We ran r²SCAN+rVV10 on TaIrCo2 (space group P4/mmm) and found that its density of states within about 0.2 eV of the Fermi level is 0.616 states/eV per atom and its mean Fermi velocity is 3.510 10⁵ m/s.
We ran MACE-MPA-0 (machine-learned potential) on cubic zirconium disulfide (space group Fm-3m) and found that its shear modulus (Hill average) is 10.55 GPa, its Young's modulus (Hill average) is 30.59 GPa, its elastic constant C11 is 162.6 GPa, its elastic constant C12 is 71.83 GPa, its elastic constant C44 is 1.31 GPa and its Poisson's ratio (Hill average) is 0.450.
When SnSi7C8 (space group Pm) is calculated with DFT (PBEsol), the hole mass (harmonic mean over directions) is 0.646 m_e.
We ran vdW-DF on rhombohedral Li2TaNbO6 (space group R-3) and found that its elastic constant C13 is 94.88 GPa, its elastic constant C33 is 259.6 GPa, its elastic constant C44 is 105.9 GPa, its Poisson's ratio (Hill average) is 0.220, its longitudinal speed of sound in a polycrystal is 6.778 km/s and its transverse speed of sound in a polycrystal is 4.060 km/s.
We ran DFT (PBEsol) on hexagonal strontium digallide (space group P6/mmm) and found that its density is 5.030 g/cm³, its mean distance to the nearest neighbour is 2.792 Å, its lattice constant a is 4.297 Å, its lattice constant c is 4.688 Å and its mean distance from the Sr site to its 12 nearest neighbours is 3.413 Å. In experiments on SrGa2 (P6/mmm), a = 4.345 Å (AlB2 type).
We ran DFT (PBEsol) on tetragonal FeMn2CSn (space group P4/mmm) (at 4 GPa) and found that its net moment is 0.6 μB/atom.
When rhombohedral PtCo3SiS2 (space group R-3m) is calculated with RPBE, the net moment is 0.4 μB/atom.
When monoclinic PbSi9 (space group C2) is calculated with PBE+D3, the density of states at the Fermi level is 0.331 states/eV per atom.
When cubic BaTiO3 (space group Pm-3m) is calculated with DFT (PBEsol), the bulk modulus is 179 GPa. Measurements on it find a bulk modulus of 200 GPa (cubic perovskite).
When Zr2TiO6 (space group P-3m1) (at 3 GPa) is calculated with PET-MAD-S 1.6+D3(BJ) (machine-learned potential), the volume is 10 Å³/atom.
We ran DFT (PBE) on B3 zinc oxide (-0.5% biaxial strain in the (111) plane) (remark: without LO-TO splitting) and found that its top optical phonon is 365 cm-1. When ZnO (P63mc) is measured, the highest zone-centre phonon is 552 cm⁻¹ (the silent B1 mode, at 10 K, by inelastic neutron scattering, on a single crystal).
We ran AM05 on cubic K2TaSbO6 (space group Fm-3m) and found that its mean electron mass is 0.34 m_e.